Calculated properties

| compound | symmetry | case | observed | method | result |
|---|---|---|---|---|---|
| ordered Sc0.5Al0.5N | P3m1, No. 156 | biaxially strained by +0.8% in the (0001) plane | - | TPSS | calculated smallest direct gap 3.340 eV |
| HfNiGe | F-43m, No. 216 | - | - | WC | hole mass (harmonic mean over directions) 0.532 m_e; shear modulus (Hill average) 88.83 GPa; Young's modulus (Hill average) 224.5 GPa; elastic constant C11 271.5 GPa; elastic constant C12 101.8 GPa |
| HfZr3C4 | Pm-3m | - | - | PBEsol | longitudinal speed of sound in a polycrystal 7.601 km/s; transverse speed of sound in a polycrystal 4.621 km/s; elastic Debye temperature 653.1 K |
| CaF2 | Fm-3m, No. 225 | P = 10 GPa | - | LDA | hole mass (harmonic mean over directions) 1.741 m_e |
| cubic ReO3 | - | -2.25% axial strain in the [110] direction | unstrained ReO3 (Pm-3m): volume 13.02 Å³/atom (diffraction) | RPBE | volume 13.8 Å³/atom |
| fluorite-type BaCl2 | - | - | - | PBEsol | lowest optical phonon at the zone centre (negative if imaginary) 131.9 cm⁻¹; mean lattice thermal conductivity at 300 K 3.256 W/(m K); mean lattice thermal conductivity at 300 K with a single isotope of each element 3.289 W/(m K) |
| L12 YIn3 | - | P = 2 GPa | - | r2SCAN | density of states within about 0.2 eV of the Fermi level 0.423 states/eV per atom |
| B3N2As | I-4m2, No. 119 | - | - | AM05 | calculated smallest direct gap 0.950 eV |
| Ta2TiCN2 | P-6m2, No. 187 | - | - | PBEsol | density 11.85 g/cm³; mean distance to the nearest neighbour 2.191 Å; lattice constant a 2.946 Å; lattice constant c 8.386 Å; mean distance from the Ti site to its 6 nearest neighbours 2.165 Å |
| 2H-AlN | - | biaxially strained by +4.5% in the (0001) plane | unstrained AlN (P63mc): volume 10.43 Å³/atom (diffraction) | PET-OMAD-S (machine-learned potential) | volume 11.0 Å³/atom |
| Ti | Fm-3m | - | Ti (P63/mmc): volume 17.66 Å³/atom (diffraction) | EAM (force field) | volume 17.9 Å³/atom |
| 2H-CuYO2 | P6_3/mmc, No. 194 | - | - | PBEsol | lowest optical phonon at the zone centre (negative if imaginary) 36.13 cm⁻¹; mean lattice thermal conductivity at 300 K 17.02 W/(m K); lattice thermal conductivity across the c axis at 300 K 15.62 W/(m K); lattice thermal conductivity along the c axis at 300 K 19.80 W/(m K); mean lattice thermal conductivity at 300 K with a single isotope of each element 17.26 W/(m K) |